When half-Heusler NiTbSb is calculated with MACE-MPA-0 (machine-learned potential), the lowest optical phonon at the zone centre (negative if imaginary) is 149.9 cm⁻¹. When B2 KI is calculated with rSCAN, the calculated band gap is 4.05 eV. When KI (rocksalt, Fm-3m) is measured, the band gap is 6.2 eV. When tetragonal Nb3Hf5C8 in P4/mmm (P4/mmm order with 50% unlike pairs) is calculated with GGA-PBEsol, the formation energy is -0.87 eV/atom. When rhombohedral Hg2PF in R3m (at 6 GPa) is calculated with GGA-PBE, the volume is 18.5 Å³/atom.